Simulation summary

Q: What does HSE06 give for YBO3 (Pnma)?
A: The computed minimum vertical gap between the valence and conduction bands is 6.54 eV.

Q: What does r²SCAN give for LiNi$_2$H$_3$ (No. 151)?
A: The magnetic moment per atom is 0.00 μB per atom.

Q: What does LDA give for KOs$_2$O$_6$ (No. 162)?
A: The cell volume per atom is 14.3 Å³/atom.
Measurements on KOs2O6 (Fd-3m) find a volume of 14.25 Å³/atom (diffraction).

Q: What does r²SCAN+U give for KCrPO$_4$ (No. 31) (remark: the magnetic order is undecided)?
A: The magnetic moment per atom is 0.57 μB per atom.

Q: What does PBE0 give for Na2LiAlF6 (P21/c)?
A: The formation energy from the elements is -3.31 eV/atom.

Task: estimate the r²SCAN+U+rVV10 result for trigonal cesium cobalt manganese chloride Cs2CoMnCl6 (P-3m1) (remark: the magnetic order is undecided).
Answer: magnetic moment per atom 0.20 μB per atom

Task: estimate the r²SCAN result for Nb3Ni2Os7 (P4/mmm).
Answer: cell volume per atom 14.3 Å³/atom

Task: estimate the r²SCAN+rVV10 result for Na4AgVCl8 (Cmmm).
Answer: cell volume per atom 23.7 Å³/atom

Q: What does r²SCAN give for LaRu$_2$C$_2$ (No. 139)?
A: The cell volume per atom is 14.7 Å³/atom.

Q: What does r²SCAN give for KNbTe$_2$ (No. 194)?
A: The formation energy from the elements is -0.79 eV/atom.

Q: What does r²SCAN give for BaAl$_2$S$_4$ (barium aluminum sulfide) (No. 40)?
A: The formation energy from the elements is -1.72 eV/atom.

Task: estimate the r²SCAN result for CsRbPd$_2$F$_6$ (No. 225).
Answer: magnetic moment per atom 0.00 μB per atom